Calculated properties

Q: What does MACE-MPA-0 (machine-learned potential) give for Ti3PtN [Pm-3m]?
A: The volume per atom is 14 Å^3/atom.

Task: estimate the SCAN result for wurtsalt ZrZnN₂ (+3% biaxial strain in the (0001) plane).
Answer: volume per atom 13 Å^3/atom

Task: estimate the r2SCAN+rVV10 result for WSTe [R3m] (at 1.5 GPa).
Answer: volume per atom 21 Å^3/atom

Q: What does rev-vdW-DF2 give for NiCoS2 [P-4m2]?
A: The volume per atom is 16 Å^3/atom.

Task: estimate the GGA-PBEsol result for rhombohedral HfMgN₂ [R3̄m].
Answer: volume per atom 11 Å^3/atom

Task: estimate the HSE result for tetragonal AgPtNaGe₂ [I4̄m2].
Answer: volume per atom 20 Å^3/atom

Q: What does r2SCAN+rVV10 give for monoclinic Ag₅Ba₂AsSe₅S [Cm]?
A: The volume per atom is 24 Å^3/atom.

Task: estimate the GGA-PBEsol result for inverse Heusler Mn2RuSn [F-43m] (-1.5% biaxial strain in the (111) plane) (remark: doubtful).
Answer: volume per atom 14 Å^3/atom

Task: estimate the HSE result for trigonal Na₂K₃RbAs₂ [P3m1] (-3% uniaxial strain along [11-20]).
Answer: volume per atom 33 Å^3/atom

Q: What does SevenNet-l3i5 (machine-learned potential) give for rhombohedral Cu₂MgBa [R3m]?
A: The volume per atom is 25 Å^3/atom.

Q: What does SCAN0 give for tetragonal Zn₃BeSe₄ [I4̄2m]?
A: The volume per atom is 21 Å^3/atom.

Q: What does HSE give for trigonal NbMnLaO₆ [P312]?
A: The volume per atom is 13 Å^3/atom.

Task: estimate the GGA-PBEsol result for tetragonal ZnFe₆Si [P4/mmm] (remark: doubtful: it relaxed to a cell whose proportions differ from the given one's by over 8%).
Answer: volume per atom 11 Å^3/atom

As measured, PbTiO3 (P4mm) has a volume of 12.67 Å³/atom (158 K, diffraction).
Task: estimate the r²SCAN result for tetragonal PbTiO3 [P4mm].
Answer: volume per atom 13 Å^3/atom

In experiments on AlAs (F-43m) at ambient pressure, the volume is 22.67 Å³/atom (diffraction).
Task: estimate the GAM result for wurtzite AlAs [P6₃mc] (at 3 GPa).
Answer: volume per atom 23 Å^3/atom

Task: estimate the SevenNet-l3i5 (machine-learned potential) result for tetragonal Sn₂AgMgSr [I4̄m2].
Answer: volume per atom 27 Å^3/atom

When unstrained Al3Ta (I4/mmm) is measured, the volume is 15.75 Å³/atom (293 K, diffraction).
Task: estimate the HSE result for D022 Al₃Ta (-0.5% biaxial strain in the (100) plane).
Answer: volume per atom 16 Å^3/atom

Q: What does HISS give for cubic AgAuCaBa [F4̄3m]?
A: The volume per atom is 30 Å^3/atom.

Task: estimate the r²SCAN result for MgY4Se7 [Cm] (+2% uniaxial strain along [010]).
Answer: volume per atom 25 Å^3/atom

Task: estimate the PET-OMat-S (machine-learned potential) result for cubic ordered NiSn₁.₂₅Ge₀.₇₅ [P4̄3m] (+1.6% uniaxial strain along [001]).
Answer: volume per atom 19 Å^3/atom

Q: What does r2SCAN+rVV10+SOC give for trigonal Bi₃YSe₄F₄ [P3m1]?
A: The volume per atom is 22 Å^3/atom.

Task: estimate the PET-MAD-S 1.6 (machine-learned potential) result for tetragonal GeSe₂ [I4̄2d] (-3% biaxial strain in the (110) plane).
Answer: volume per atom 27 Å^3/atom

Q: What does PBEsol+D3(BJ) give for GaAlSb2 [Pmn21]?
A: The volume per atom is 28 Å^3/atom.

Q: What does rVV10 give for orthorhombic SnPb₃S₄ [Amm2] (+0.8% biaxial strain in the (001) plane)?
A: The volume per atom is 27 Å^3/atom.

Task: estimate the MACE-MPA-0 (machine-learned potential) result for trigonal NaKPH [P3m1].
Answer: volume per atom 23 Å^3/atom

Task: estimate the MACE-MPA-0 (machine-learned potential) result for monoclinic ordered MgS₀.₂₅Se₀.₇₅ [Cm].
Answer: volume per atom 26 Å^3/atom

Q: What does SevenNet-0 (machine-learned potential) give for tetragonal LiNaSeO₄ [I4̄]?
A: The volume per atom is 16 Å^3/atom.

Q: What does HSE06+D3(BJ) give for trigonal Sn₂Ti₃S₅Se₅ [P3m1] (at 2 GPa)?
A: The volume per atom is 20 Å^3/atom.

Q: What does r²SCAN give for GaAl2N3 [P3m1] (+2% biaxial strain in the (0001) plane)?
A: The volume per atom is 11 Å^3/atom.

When TiCaN2 (Pmmn) is measured, the volume is 13.41 Å³/atom (293 K, diffraction).
Q: What does PET-OMAD-S (machine-learned potential) give for orthorhombic TiCaN₂ [Pmmn]?
A: The volume per atom is 13 Å^3/atom.

Task: estimate the PET-OMat-S (machine-learned potential) result for HgZn7S4Se4 [P3m1].
Answer: volume per atom 23 Å^3/atom

Task: estimate the GGA-PBEsol result for rhombohedral Ga₄InAs₂Sb₃ [R3m] (-1.5% uniaxial strain along [0001]).
Answer: volume per atom 27 Å^3/atom